{"compound": "cobalt disilicide", "space_group": "C2/m", "method": "HSE06", "enthalpy of formation [eV per atom]": -0.2, "observed": "CoSi2 (Fm-3m): formation enthalpy -102.8 kJ/mol"}
{"compound": "In2NiAu3Sn3", "space_group": "P3m1", "method": "PET-OMat-S (machine-learned potential)", "enthalpy of formation [eV per atom]": -0.1}
{"compound": "Sr2MgHgAs4", "space_group": "I-4m2", "method": "r2SCAN", "enthalpy of formation [eV per atom]": -0.8}
{"compound": "Hf2Ni3Cu3", "space_group": "R32", "method": "MACE-MPA-0 (machine-learned potential)", "enthalpy of formation [eV per atom]": -0.3}
{"compound": "ordered Cd0.2Hg0.8Se0.3S0.1Te0.6", "space_group": "Pm", "method": "PET-OMAD-S (machine-learned potential)", "enthalpy of formation [eV per atom]": -0.2}
{"compound": "BaLaS2H", "space_group": "P4/nmm", "method": "r2SCAN", "enthalpy of formation [eV per atom]": -1.9}
{"compound": "LuCuCoP2", "space_group": "I-4m2", "method": "PET-OMat-S (machine-learned potential)", "enthalpy of formation [eV per atom]": -0.8}
{"compound": "YAlCO", "space_group": "R-3m", "method": "MS0", "remark": "doubtful: it includes the strain energy of another functional's geometry", "enthalpy of formation [eV per atom]": -1.8}
{"compound": "NaZr3O6", "space_group": "Cm", "method": "r2SCAN", "enthalpy of formation [eV per atom]": -3.3}
{"compound": "Na2YLaO4", "space_group": "P2/m", "method": "PBEsol", "enthalpy of formation [eV per atom]": -2.8}
{"compound": "Y3AuZn2Al3", "space_group": "P-62m", "method": "r2SCAN", "enthalpy of formation [eV per atom]": -0.7}
{"compound": "Zn6NAsBi2", "space_group": "Fm-3m", "method": "SCAN", "remark": "doubtful: it includes the strain energy of another functional's geometry", "enthalpy of formation [eV per atom]": 0.3}
{"compound": "ordered Ba2.5Sr1.5CaZn", "space_group": "I4mm", "system": "53% unlike-species pairs, I4mm ordering", "method": "rev-vdW-DF2", "remark": "doubtful: it includes the strain energy of another functional's geometry", "enthalpy of formation [eV per atom]": -0.1}
{"compound": "Sc3ZnC", "space_group": "Cmcm", "method": "vdW-DF2", "remark": "doubtful: it includes the strain energy of another functional's geometry", "enthalpy of formation [eV per atom]": -0.5}
{"compound": "Co2Pd3Ni4", "space_group": "C2/m", "method": "PET-OMat-S (machine-learned potential)", "enthalpy of formation [eV per atom]": 0.0}
{"compound": "Sr4Sb2Se", "space_group": "I4/mmm", "method": "vdW-DF2", "enthalpy of formation [eV per atom]": -1.2}
{"compound": "GaGeP", "space_group": "P3m1", "method": "HSE06", "remark": "doubtful: it includes the strain energy of another functional's geometry", "enthalpy of formation [eV per atom]": -0.3}
{"compound": "NbTaCo3Ir", "space_group": "R3m", "method": "PBEsol", "enthalpy of formation [eV per atom]": -0.3}
{"compound": "RePt3O6", "space_group": "Cmmm", "method": "r2SCAN+rVV10", "enthalpy of formation [eV per atom]": -0.6}
{"compound": "CsNa2Sb", "space_group": "Fm-3m", "method": "PBEsol+D3", "enthalpy of formation [eV per atom]": -0.4}
{"compound": "ordered W0.5Mo0.5S2", "space_group": "Cmm2", "method": "vdW-DF3-opt1", "enthalpy of formation [eV per atom]": -1.0}
{"compound": "bismuth antimonate", "space_group": "Cmmm", "method": "RPA@r2SCAN", "enthalpy of formation [eV per atom]": -1.4}
{"compound": "Re2Ir3Zn", "space_group": "P4/mmm", "method": "optB88-vdW", "remark": "doubtful: it includes the strain energy of another functional's geometry", "enthalpy of formation [eV per atom]": -0.2}
{"compound": "Cu2ZrS3", "space_group": "P21/m", "method": "rVV10", "enthalpy of formation [eV per atom]": -0.9}
{"compound": "ZnInAsS", "space_group": "R3m", "method": "HSE06", "enthalpy of formation [eV per atom]": -0.6}
{"compound": "Ti3Rh6SnPb2", "space_group": "Immm", "method": "HSE06", "enthalpy of formation [eV per atom]": -0.8}
{"compound": "Ti4C2SnPb", "space_group": "P2/m", "method": "r2SCAN", "enthalpy of formation [eV per atom]": -0.7}
{"compound": "NbMnGa", "space_group": "I4mm", "method": "PBEsol", "enthalpy of formation [eV per atom]": -0.1}
{"compound": "Ti2Co3Al", "space_group": "R-3m", "method": "SevenNet-l3i5 (machine-learned potential)", "enthalpy of formation [eV per atom]": -0.5}
{"compound": "Cu2SnS3", "space_group": "Cc", "method": "PBEsol", "enthalpy of formation [eV per atom]": -0.4, "observed": "formation enthalpy -264 kJ/mol, or -0.456 eV per atom (from its formation enthalpy from sulphides)"}
{"compound": "TiNb2Mo", "space_group": "Immm", "method": "MACE-MPA-0 (machine-learned potential)", "enthalpy of formation [eV per atom]": -0.1}
{"compound": "ReMo3SSe7", "space_group": "Pm", "method": "TM", "remark": "doubtful: it includes the strain energy of another functional's geometry", "enthalpy of formation [eV per atom]": -0.6}